r2SCAN meta-GGA predicts that In₂ScN₃ in #164 has a volume of 12.3 Å³ per atom.
MACE-MPA-0 (machine-learned potential) predicts that Co₃Si in #225 has a volume of 10.8 Å³ per atom.
DFT (PBEsol) predicts that InCsTe₂ in #119 has a formation energy of -0.66 eV per atom.
PET-OMat-S (machine-learned potential) gives Pt₂HfO₆ in #162 a volume of 11.6 Å³ per atom.
r2SCAN+D3(BJ) gives Ga₂Se₃S₂ in #8 a volume of 23.5 Å³ per atom.
HSE06 hybrid DFT predicts that PtPd₂Nb in #123 has a bulk modulus of 231 GPa.
Stillinger-Weber (force field) predicts that ZnHg₂CdSTe₃ in #38 has a volume of 29.8 Å³ per atom.
In the lab, AlGa2N3 (alloy, P63mc) shows a band gap of 4.09 eV (film, photoluminescence peak). DFT-LDA gives AlGa₂N₃ in #119 a calculated smallest direct gap of 2.550 eV.
DFT (PBEsol) predicts that GaZnY₂ in #38 has a lowest optical phonon at the zone centre (negative if imaginary) of 108.0 cm⁻¹.
DFT (PBEsol) gives AlWN₂ in #156 an elastic constant C13 of 161.7 GPa, an elastic constant C33 of 577.7 GPa, an elastic constant C44 of 70.27 GPa, a Drude plasma energy (mean over directions) of 3.468 eV, a Drude plasma energy (in the basal plane) of 3.226 eV and a Drude plasma energy (along c) of 3.907 eV.
DFT (PBEsol) predicts that RbMgAsBr3Cl3 in P1 (remark: doubtful) has a hole mass (harmonic mean over directions) of 4.084 m_e.
PET-MAD-S 1.6+D3(BJ) (machine-learned potential) predicts that ZnYPO in #166 (+2.25% [11̄00]/[112̄0] shear strain) has a lowest optical phonon at the zone centre (negative if imaginary) of 89.25 cm⁻¹.